Q: What does PBEsol+U give for Ba₂TiSnO₆ (barium titanium tin oxide) (space group P4/mmm)?
A: The calculated E_g^dir is 1.939 eV.

Q: What does MS2 give for fluorite-type PtAl2 (space group Fm-3m) (on the lattice of PtGa2)?
A: The density of states N(E) averaged over approximately E_F ± 0.2 eV is 0.389 states/eV per atom and the mean Fermi velocity ⟨v_F⟩ is 10.10 10⁵ m/s.

Task: estimate the PBE result for B1 KF.
Answer: mass per unit volume 2.422 g cm⁻³, mean NN distance 2.711 Å, lattice parameter a 5.421 Å and average distance from the K site to its 6 nearest neighbors 2.711 Å
Measurements on it find a density of 2.524 g/cm³ (carobbiite, calculated from X-ray cell) and a = 5.347 Å (298 K).

Q: What does rigid-ion Morse (force field) give for TiLi₈GeO₈ (space group Amm2)?
A: The V/N is 10.0 Å^3/atom.

Q: What does vdW-DF2 give for cubic perovskite PbCsCl₃?
A: The B_0 is 26 GPa.
Measurements on it find a bulk modulus of 20.5 GPa (cubic perovskite, 323 K, adiabatic, from single-crystal constants, pulse ultrasonic elastic constants).

Q: What does GFN1-xTB (tight binding) give for B3 AlP ((001) in-plane biaxial strain of -1%)?
A: The V/N is 21.3 Å^3/atom.

Q: What does PBE give for MgY₂Ge₂ (magnesium yttrium germanide) (space group P4/mbm) (remark: doubtful: it includes the strain energy of another functional's geometry)?
A: The E_f is -0.80 eV per atom.

Task: estimate the GFN1-xTB (tight binding) result for ordered In₀.₇₅Al₀.₂₅N (space group Pm) ((100) in-plane biaxial strain of +0.75%).
Answer: energy relative to the unstrained structure 0.833 meV/atom and half-trace of the in-plane stress tensor (compression negative) 1.089 GPa

Task: estimate the GW (G0W0 from PBE) result for tetragonal TiBaO₃ (space group P4mm) (at 4 gigapascals).
Answer: calculated E_gap 3.32 eV
Measurements on TiBaO3 (P4mm) find a band gap of 3.2 eV (undoped).

Q: What does PBEsol give for SiO₂ (space group I4̄m2) (remark: doubtful)?
A: The orientationally averaged effective hole mass (harmonic average) is 2.041 m₀.

Q: What does vdW-DF-cx give for Ba₂LaRuO₆ (barium lanthanum ruthenium oxide) (space group C2/m)?
A: The largest atomic spin magnetic moment is 1.883 Bohr magnetons and the relative energy E_rel (reference: P1̄ structure) is 0.01 meV/atom.
In the lab, it shows an ordered moment of 1.96 μB (for Ru, give or take 0.1, by neutron diffraction).

Q: What does PET-OMat-S (machine-learned potential) give for Mg₂ZnO₃ (magnesium zinc oxide) (space group P3̄m1) ((0001) in-plane biaxial strain of +0.75%)?
A: The V/N is 9.9 Å^3/atom.